Within HSE06, the (110) surface of NaO in Cmce (8.6 Å film) is found to have a calculated smallest direct gap of 3.220 eV.

The (100) surface of Sr2CuGaO3S in P4/nmm (5.8 Å film) was studied in HSE12, where its calculated smallest direct gap equals 1.070 eV. Experiment gives bulk Sr2CuGaO3S (P4/nmm) a band gap of 2.43 eV (powder, diffuse reflectance).